Simulation summary

compound & space group & system & measured & functional & remark & result \\
\hline
Sc3Tl2InSe6 & C2/m, monoclinic & - & - & LDA & - & formation energy -1.23 eV/atom \\
Y3Zn2CdIn6 & C2/m, monoclinic & uniaxially strained by +2% along [010], zero transverse strain & - & r²SCAN & - & mean distance to the nearest neighbour 3.155 Å; shortest distance from Y to its first shell of neighbours 3.149 Å; longest distance from Y to its first shell of neighbours 3.260 Å \\
TaF2Cl2 & P2/c, monoclinic & P = 4.5 GPa & - & rVV10 & - & volume 16.8 Å³/atom \\
GaAlNAs & P222_1, orthorhombic & (010) in-plane biaxial strain of -2% & - & r²SCAN & - & volume 15.8 Å³/atom \\
ScZr4Tl & Cmmm & - & - & GGA-PBEsol & - & lowest optical phonon at the zone centre (negative if imaginary) 80.96 cm⁻¹ \\
Mg2SiO4 & P-3m1 & +0.5% biaxial strain in the (0001) plane & unstrained Mg2SiO4 (Pnma): volume 10.37 Å³/atom (298 K, diffraction) & GGA-PBEsol & - & volume 10.5 Å³/atom \\
LiIrS2 & R-3m & - & - & LDA & doubtful: it includes the strain energy of another functional's geometry & formation energy -0.81 eV/atom \\
CO2 & Pa-3, cubic & P = 4 GPa & - & LDA & - & lowest optical phonon at the zone centre (negative if imaginary) 111.3 cm⁻¹ \\
W2TiAl & P42/mmc & - & - & TM & - & volume 15.5 Å³/atom \\
MgLa2SiO6 & R-3, rhombohedral & - & - & LDA & doubtful: it includes the strain energy of another functional's geometry & formation energy -3.53 eV/atom \\
SrMg2P2O8 & R-3, rhombohedral & - & - & r²SCAN & - & static dielectric constant 10.8 \\
Hf3SiO8 & P-43m, cubic & - & - & PET-OMAD-S (machine-learned potential) & - & volume 10.3 Å³/atom \\